DFT results

BLYP+D3 predicts that a nanosheet of In2SeS [R3m] (4 layers) has a cleavage energy Ecl of 0.5 J/m^2.
HSE06@PBE predicts that a sheet of Cd2HgCl6 [C2/m] (1 layer) has a valence band maximum below the vacuum level of 8.6 eV.
hybrid DFT (HSE06) gives cubic boron arsenide a theoretical electronic band gap of 1.9 eV. As measured, it has a band gap of 1.82 eV (cubic (zinc blende), single crystal, 300 K, UV-visible absorption).
DFT (LDA) predicts that TiCrC2 [R-3m] has a density of states N(E) averaged over approximately EF ± 0.4 eV of 0.558 states/eV per atom.
DFT (PBE) predicts that TiHfCN [R3m] has a density of states N(E) averaged over approximately EF ± 0.4 eV of 0.301 states/eV per atom.
DFT (PBEsol) gives Ga3AlP2As2(010) surface [Cm] (5.9 Å film) an electron affinity χ of 5.0 eV.
HSE06@PBE gives CdZnAl2Ga2O8 [C2/m] a theoretical electronic band gap of 3.2 eV.
rev-vdW-DF2 predicts that a nanosheet of SnGeSeTe [Pmc2_1] (2 layers) (remark: doubtful) has a valence band maximum below the vacuum level of 4.4 eV.